First-principles data

compound & symmetry & system & theory & remark & result & experimental value \\
\hline
rock-salt SrTe & Fm-3m & - & WC & - & formation energy -1.85 eV per atom & - \\
orthorhombic Sr4HfZrTi2O12 & Pmm2, #25 & - & r²SCAN & - & formation energy -3.51 eV per atom & - \\
FeCl2 & P42/mnm & - & LDA & not the ground state & density of states within about 0.2 eV of the Fermi level 1.036 states/eV per atom; spin polarisation near the Fermi level -97.13 %; largest spin moment on one atom 3.497 μB & FeCl2 (R-3m): ordered moment = 4.5 μB (for Fe, neutron diffraction) \\
hexagonal InBi (11-20) & P6_3/mmc, #194 & film thickness 8.7 Å & r²SCAN & doubtful: it includes the strain energy of another functional's geometry & surface energy 0.30 J/m² & - \\